First-principles data

hexagonal AlZr$_{4}$C$_{2}$Sb (P-6m2) / GGA-PBEsol / intrinsic resistivity at 300 K 28.2 μΩ cm
hexagonal GaZnCu$_{6}$ (P-6m2) / r2SCAN meta-GGA / intrinsic resistivity at 300 K 4.5 μΩ cm
orthorhombic V$_{3}$CN$_{2}$ (Ima2) / r2SCAN meta-GGA / intrinsic resistivity at 300 K 29.4 μΩ cm
tetragonal PtTa$_{2}$ (I4/mcm) / r2SCAN meta-GGA / intrinsic resistivity at 300 K 38.1 μΩ cm
cubic HfGe (Fm-3m) / r2SCAN meta-GGA (remark: doubtful: two programs disagree under PBEsol) / intrinsic resistivity at 300 K 24.4 μΩ cm; vs expt.: HfGe (Pnma): resistivity = 160 μΩ cm (polycrystal, 293 K, four-probe)
orthorhombic Al$_{9}$HfTa$_{2}$ (Fmmm) / GGA-PBEsol / intrinsic resistivity at 300 K 21.4 μΩ cm
tetragonal Ga$_{2}$Ir$_{2}$La (I4/mmm) / r2SCAN meta-GGA / intrinsic resistivity at 300 K 21.4 μΩ cm
orthorhombic PdCoSi$_{2}$ (Pmc2$_{1}$), on the lattice of IrPdSi2 / GGA-PBEsol / intrinsic resistivity at 300 K 42.0 μΩ cm
tetragonal PdTi$_{2}$ScN (I4/mcm) / GGA-PBEsol / intrinsic resistivity at 300 K 54.1 μΩ cm
cubic Cu$_{4}$RuHf (F-43m) / r2SCAN meta-GGA / intrinsic resistivity at 300 K 76.3 μΩ cm
tetragonal VTi$_{2}$Si$_{2}$ (P4/mbm) / GGA-PBEsol / intrinsic resistivity at 300 K 23.6 μΩ cm
rhombohedral W$_{2}$Ta$_{5}$ (R-3m) / GGA-PBEsol / intrinsic resistivity at 300 K 12.0 μΩ cm